Within GGA-PBE, orthorhombic Dy3Ru4Ni3Ga4 (Immm) is found to have a lattice constant a of 4.068 Å, a length of lattice vector b of 9.206 Å and a c of 12.46 Å. PbSnO3 (Amm2) (-3% uniaxial strain along [001]) was studied in GGA-PBE, where its lattice constant a equals 4.148 Å, its length of lattice vector b equals 5.897 Å, its c equals 5.732 Å, its volumetric mass density equals 8.857 g/cm3, its mean NN distance equals 2.114 Å and its minimum distance from Sn to its nearest neighbors equals 2.029 Å. As measured, unstrained PbSnO3 (phase not stated) has a density of 8.1 g/cm³. Within GGA-PBE, cubic PbHfO3 is found to have a lattice constant a of 4.155 Å. Within GGA-PBEsol, L12 Fe3Pt (Pm-3m) is found to have a lattice constant a of 3.687 Å, a volumetric mass density of 12.01 g/cm3 and a mean NN distance of 2.607 Å. Measurements on it find a = 3.727 Å. MgMnSi2O6 (C2/c) was studied in PBE+U, where its lattice constant a equals 10.32 Å, its length of lattice vector b equals 9.124 Å, its c equals 5.451 Å and its β (conventional cell) equals 112.6 degrees. hexagonal Ta2TiN3 (P-6m2) (at 4 GPa) was studied in LDA, where its lattice constant a equals 2.881 Å, its c equals 8.321 Å, its volumetric mass density equals 12.54 g/cm3, its mean NN distance equals 2.158 Å and its average distance from the Ti site to its 6 nearest neighbors equals 2.144 Å. Within GGA-PBE, monoclinic Cd6SSe2Te3 (Cm) (-1.5% biaxial strain in the (001) plane) is found to have a lattice constant a of 16.43 Å, a length of lattice vector b of 4.441 Å, a c of 10.88 Å, a volumetric mass density of 5.410 g/cm3, a mean NN distance of 2.690 Å and a minimum distance from S to its nearest neighbors of 2.585 Å. Within PBE+U, tetragonal EuCu2Sb2 (P4/nmm) is found to have a lattice constant a of 4.592 Å and a c of 10.77 Å. Experimentally, EuCu2Sb2 (P4/nmm) has a = 4.504, c = 10.824 Å (XRD). huntite-type LaFe3B4O12 was studied in GGA-PBEsol (remark: not the ground state), where its lattice constant a equals 9.652 Å, its c equals 7.600 Å, its volumetric mass density equals 4.400 g/cm3 and its mean NN distance equals 1.519 Å. In experiments on it, a = 9.592, c = 7.597 Å (diffraction). SnSiO4 (C2221) was studied in GGA-PBE, where its lattice constant a equals 7.432 Å, its length of lattice vector b equals 7.441 Å, its c equals 7.573 Å, its volumetric mass density equals 3.343 g/cm3 and its mean NN distance equals 1.693 Å. trigonal TiSn3Se8 (P-3m1) (+2% uniaxial strain along [1-100]) was studied in PBE+D3(BJ), where its lattice constant a equals 3.819 Å, its c equals 23.64 Å, its volumetric mass density equals 5.828 g/cm3, its mean NN distance equals 2.685 Å, its minimum distance from Ti to its nearest neighbors equals 2.604 Å and its longest Ti–X distance (X = first-shell neighbor) equals 2.627 Å. Within GGA-PBE, monoclinic ZrSn3S6Te2 (Cm) (+3.6% biaxial strain in the (001) plane) is found to have a lattice constant a of 13.65 Å, a length of lattice vector b of 8.420 Å, a c of 7.247 Å, a volumetric mass density of 4.254 g/cm3, a mean NN distance of 2.630 Å and a minimum distance from Zr to its nearest neighbors of 2.521 Å. Within r²SCAN, monoclinic Ag2Ta8O21 (C2/m) is found to have a lattice constant a of 10.71 Å, a length of lattice vector b of 6.478 Å, a c of 10.29 Å, a volumetric mass density of 9.444 g/cm3, a mean NN distance of 1.985 Å and a β (conventional cell) of 100.1 degrees. Within GGA-PBEsol, LaPb2NbO6 (Amm2) is found to have a lattice constant a of 7.984 Å, a length of lattice vector b of 6.468 Å, a c of 6.798 Å, a volumetric mass density of 7.021 g/cm3 and a mean NN distance of 2.066 Å. Within GGA-PBE, cubic PtSnSe (P213) is found to have a lattice constant a of 6.366 Å, a volumetric mass density of 10.11 g/cm3 and a mean NN distance of 2.636 Å. rhombohedral Rb2Ni3SnF12 (R-3m) was studied in PBE+U, where its lattice constant a equals 7.352 Å and its c equals 19.02 Å. Within GGA-PBEsol, face-centered cubic Pd is found to have a lattice constant a of 3.873 Å, a volumetric mass density of 12.17 g/cm3 and a mean NN distance of 2.738 Å. Experiment gives it a = 3.881 Å (fcc, 298 K) and a density of 12 g/cm³ (cubic, 293 K). HfPtSe4 (P-3m1) was studied in PBE+D3(BJ), where its lattice constant a equals 3.719 Å, its c equals 11.22 Å, its volumetric mass density equals 8.519 g/cm3 and its mean NN distance equals 2.591 Å. monoclinic ordered Zr0.25Ti0.75O2 (Cm) (+2% uniaxial strain along [100]) was studied in GGA-PBEsol, where its lattice constant a equals 10.78 Å, its length of lattice vector b equals 3.816 Å, its c equals 7.615 Å, its volumetric mass density equals 4.134 g/cm3, its mean NN distance equals 1.933 Å and its minimum distance from O to its nearest neighbors equals 1.891 Å. Within GGA-PBE, orthorhombic Ga3PAs2 (Imm2) is found to have a lattice constant a of 4.006 Å, a length of lattice vector b of 12.02 Å, a c of 5.663 Å, a volumetric mass density of 4.751 g/cm3 and a mean NN distance of 2.421 Å. monoclinic InGa2AlO6 (Cm) (-1% uniaxial strain along [100]) was studied in GGA-PBE, where its lattice constant a equals 12.47 Å, its length of lattice vector b equals 3.139 Å, its c equals 6.003 Å, its volumetric mass density equals 5.479 g/cm3, its mean NN distance equals 1.899 Å and its minimum distance from Al to its nearest neighbors equals 1.904 Å. rhombohedral ordered Ge0.3Si0.7 (R3m) (+1% biaxial strain in the (0001) plane) was studied in GGA-PBEsol, where its lattice constant a equals 3.928 Å, its c equals 47.41 Å, its volumetric mass density equals 3.260 g/cm3, its mean NN distance equals 2.374 Å, its minimum distance from Ge to its nearest neighbors equals 2.399 Å and its longest Ge–X distance (X = first-shell neighbor) equals 2.451 Å. Within GGA-PBEsol, rhombohedral CoIrNi2Si8 (R-3m) is found to have a lattice constant a of 3.839 Å, a c of 37.82 Å, a volumetric mass density of 6.121 g/cm3, a mean NN distance of 2.319 Å, a minimum distance from Ni to its nearest neighbors of 2.317 Å and a longest Ni–X distance (X = first-shell neighbor) of 2.351 Å. tetragonal Ba2ZrSnO6 (P4/mmm) was studied in GGA-PBE, where its lattice constant a equals 4.224 Å, its c equals 8.377 Å, its volumetric mass density equals 6.451 g/cm3 and its mean NN distance equals 2.270 Å.